r2SCAN and r2SCAN+rVV10 run on magnesium cadmium selenide (MgCdSe2) [P3m1] finished: electronic contribution to the dielectric constant = 5.16, ionic part of the relative permittivity = 2.80, n = 2.27, birefringence = 0.003, below-bandgap Fresnel reflectance = 0.151, electronic polarizability volume = 15.1 Å³ per formula unit
r2SCAN run on tellurium trioxide [P6322] finished: electronic contribution to the dielectric constant = 4.95, ionic part of the relative permittivity = 8.23, n = 2.22, birefringence = 0.052, below-bandgap Fresnel reflectance = 0.144, electronic polarizability volume = 5.95 Å³ per formula unit
r2SCAN+U and HSE06 run on Mg3Fe3(PO4)4 [P1] finished: electronic contribution to the dielectric constant = 2.59, ionic part of the relative permittivity = 3.34, n = 1.61, birefringence = 0.043, below-bandgap Fresnel reflectance = 0.054, electronic polarizability volume = 26.8 Å³ per formula unit
HSE06 run on sodium telluride [Fm-3m] finished: electronic contribution to the dielectric constant = 3.91, n = 1.98, birefringence = 0.000, below-bandgap Fresnel reflectance = 0.108, electronic polarizability volume = 11.2 Å³ per formula unit
r2SCAN run on Y2Ti2SiO9 [C2/m] (remark: has imaginary modes) finished: electronic contribution to the dielectric constant = 4.47, ionic part of the relative permittivity = 32.0, n = 2.11, birefringence = 0.128, below-bandgap Fresnel reflectance = 0.128, electronic polarizability volume = 20.7 Å³ per formula unit
r2SCAN run on CaTe3O8 [C2/c] finished: electronic contribution to the dielectric constant = 4.49, ionic part of the relative permittivity = 15.1, n = 2.12, birefringence = 0.298, below-bandgap Fresnel reflectance = 0.129, electronic polarizability volume = 20.8 Å³ per formula unit [measured: refractive index = 2.095 (carlfriesite, single crystal, at 589 nm), size of the birefringence = 0.208 (at 589 nm, difference of the sodium-light indices of Williams and Gaines)]
r2SCAN run on KSi2BO6 [P212121] finished: electronic contribution to the dielectric constant = 2.45, ionic part of the relative permittivity = 3.20, n = 1.57, birefringence = 0.001, below-bandgap Fresnel reflectance = 0.049, electronic polarizability volume = 9.53 Å³ per formula unit [measured: refractive index = 1.561 (at 589 nm, least principal value, immersion)]
r2SCAN run on HfRhBi [F-43m] finished: electronic contribution to the dielectric constant = 18.5, ionic part of the relative permittivity = 6.36, n = 4.30, birefringence = 0.000, below-bandgap Fresnel reflectance = 0.387, electronic polarizability volume = 13.2 Å³ per formula unit
r2SCAN run on strontium scandium fluoride (SrSc2F8) [C2/m] finished: electronic contribution to the dielectric constant = 2.63, ionic part of the relative permittivity = 9.75, n = 1.62, birefringence = 0.040, below-bandgap Fresnel reflectance = 0.056, electronic polarizability volume = 10.7 Å³ per formula unit
r2SCAN run on half-Heusler LiCdAs [F-43m] finished: electronic contribution to the dielectric constant = 11.6, ionic part of the relative permittivity = 7.68, n = 3.41, birefringence = 0.000, below-bandgap Fresnel reflectance = 0.298, electronic polarizability volume = 11.5 Å³ per formula unit
HSE06 run on potassium sodium gallium oxide (KNa2GaO3) [Pnma] finished: electronic contribution to the dielectric constant = 2.69, n = 1.64, birefringence = 0.016, below-bandgap Fresnel reflectance = 0.059, electronic polarizability volume = 8.67 Å³ per formula unit
HSE06 run on alumina [C2/m] finished: electronic contribution to the dielectric constant = 2.61, n = 1.62, birefringence = 0.039, below-bandgap Fresnel reflectance = 0.056, electronic polarizability volume = 4.59 Å³ per formula unit [measured: Al2O3 (phase not stated): electronic permittivity = 3.1 (square of refractive index), refractive index = 1.77 (at 589 nm), size of the birefringence = 0.008]
r2SCAN+U and HSE06 run on γ-manganese dioxide [C2/m] finished: electronic contribution to the dielectric constant = 7.53, ionic part of the relative permittivity = 8.99, n = 2.74, birefringence = 0.517, below-bandgap Fresnel reflectance = 0.217, electronic polarizability volume = 4.76 Å³ per formula unit [measured: MnO2 (pyrolusite, P42/mnm): refractive index = 2.4 (at 589 nm)]
r2SCAN+U and HSE06 run on NaMoP2O7 [P21/c] finished: electronic contribution to the dielectric constant = 2.82, ionic part of the relative permittivity = 4.06, n = 1.68, birefringence = 0.045, below-bandgap Fresnel reflectance = 0.064, electronic polarizability volume = 12.4 Å³ per formula unit
r2SCAN+U+rVV10 and HSE06 run on tantalum vanadium fluoride (Ta2VF12) [P-1] finished: electronic contribution to the dielectric constant = 2.33, ionic part of the relative permittivity = 2.63, n = 1.53, birefringence = 0.014, below-bandgap Fresnel reflectance = 0.043, electronic polarizability volume = 14.7 Å³ per formula unit
r2SCAN+rVV10 and HSE06 run on ZnMnTeSe [R3m] finished: electronic contribution to the dielectric constant = 6.26, ionic part of the relative permittivity = 2.51, n = 2.50, birefringence = 0.040, below-bandgap Fresnel reflectance = 0.184, electronic polarizability volume = 16.1 Å³ per formula unit
r2SCAN run on CsIO3 [R3m] finished: electronic contribution to the dielectric constant = 3.19, ionic part of the relative permittivity = 3.21, n = 1.78, birefringence = 0.115, below-bandgap Fresnel reflectance = 0.079, electronic polarizability volume = 10.4 Å³ per formula unit
r2SCAN run on alpha-quartz GeO2 [P3121] finished: electronic contribution to the dielectric constant = 2.95, ionic part of the relative permittivity = 2.97, n = 1.72, birefringence = 0.028, below-bandgap Fresnel reflectance = 0.070, electronic polarizability volume = 3.83 Å³ per formula unit [measured: refractive index = 1.735 (quartz), size of the birefringence = 0.04 (hexagonal); GeO2 (P42/mnm): electronic permittivity = 4.4 (along c)]
r2SCAN+U and HSE06 run on gallium vanadium fluoride (GaVF4) [C2/c] finished: electronic contribution to the dielectric constant = 3.19, ionic part of the relative permittivity = 17.4, n = 1.79, birefringence = 0.052, below-bandgap Fresnel reflectance = 0.080, electronic polarizability volume = 8.35 Å³ per formula unit
HSE06 run on jeppeite (K2Ti6O13) [C2/m] finished: electronic contribution to the dielectric constant = 4.37, n = 2.09, birefringence = 0.225, below-bandgap Fresnel reflectance = 0.125, electronic polarizability volume = 33.7 Å³ per formula unit
r2SCAN and HSE06 run on sodium strontium ruthenium oxide (NaSr3RuO6) [R-3c] finished: electronic contribution to the dielectric constant = 4.16, ionic part of the relative permittivity = 9.90, n = 2.04, birefringence = 0.056, below-bandgap Fresnel reflectance = 0.117, electronic polarizability volume = 18.9 Å³ per formula unit
r2SCAN run on Zr3SnO4F6 [Fm-3m] (remark: has imaginary modes) finished: electronic contribution to the dielectric constant = 4.22, n = 2.05, birefringence = 0.000, below-bandgap Fresnel reflectance = 0.119, electronic polarizability volume = 20.1 Å³ per formula unit, highest polar LO phonon frequency = 638 cm-1
r2SCAN+U and HSE06 run on Ca3MgFe2(CO3)6 [P-1] finished: electronic contribution to the dielectric constant = 2.76, ionic part of the relative permittivity = 5.13, n = 1.66, birefringence = 0.192, below-bandgap Fresnel reflectance = 0.062, electronic polarizability volume = 28.7 Å³ per formula unit
r2SCAN run on lutetium scandium oxide (Lu3ScO6) [R-3] finished: electronic contribution to the dielectric constant = 3.94, ionic part of the relative permittivity = 8.62, n = 1.98, birefringence = 0.019, below-bandgap Fresnel reflectance = 0.109, electronic polarizability volume = 15.8 Å³ per formula unit
HSE06 run on lizardite (Mg3Si2O5(OH)4) [P31m] finished: electronic contribution to the dielectric constant = 2.40, n = 1.55, birefringence = 0.007, below-bandgap Fresnel reflectance = 0.047, electronic polarizability volume = 13.4 Å³ per formula unit [measured: size of the birefringence = 0.008 (lizardite, at 589 nm); Mg3Si2O5(OH)4 (chrysotile): refractive index = 1.55 (at 589 nm)]
r2SCAN and r2SCAN+rVV10 run on ZnGa2Te2S2 [P1] finished: electronic contribution to the dielectric constant = 7.41, ionic part of the relative permittivity = 3.09, n = 2.72, birefringence = 0.191, below-bandgap Fresnel reflectance = 0.214, electronic polarizability volume = 28.7 Å³ per formula unit
r2SCAN run on sodium hexafluoroantimonate [Fm-3m] (remark: has imaginary modes) finished: electronic contribution to the dielectric constant = 1.71, n = 1.31, birefringence = 0.000, below-bandgap Fresnel reflectance = 0.018, electronic polarizability volume = 6.57 Å³ per formula unit, highest polar LO phonon frequency = 698 cm-1
r2SCAN and HSE06 run on Ag2CuF4 [Cmmm] (remark: has imaginary modes) finished: electronic contribution to the dielectric constant = 2.49, n = 1.58, birefringence = 0.057, below-bandgap Fresnel reflectance = 0.050, electronic polarizability volume = 8.90 Å³ per formula unit, highest polar LO phonon frequency = 521 cm-1
r2SCAN run on CsRb2PdF5 [P4/mbm] finished: electronic contribution to the dielectric constant = 2.38, ionic part of the relative permittivity = 6.39, n = 1.54, birefringence = 0.018, below-bandgap Fresnel reflectance = 0.045, electronic polarizability volume = 13.7 Å³ per formula unit
HSE06 run on Ti2Pt2AlSb [I-42d] finished: electronic contribution to the dielectric constant = 16.8, n = 4.10, birefringence = 0.010, below-bandgap Fresnel reflectance = 0.369, electronic polarizability volume = 22.7 Å³ per formula unit
r2SCAN+U and HSE06 run on MnAu2F8 [P21/c] finished: electronic contribution to the dielectric constant = 2.80, ionic part of the relative permittivity = 2.84, n = 1.67, birefringence = 0.279, below-bandgap Fresnel reflectance = 0.064, electronic polarizability volume = 14.5 Å³ per formula unit
HSE06 run on Cu2InAlSe2S2 [C2] finished: electronic contribution to the dielectric constant = 6.58, n = 2.57, birefringence = 0.021, below-bandgap Fresnel reflectance = 0.193, electronic polarizability volume = 26.5 Å³ per formula unit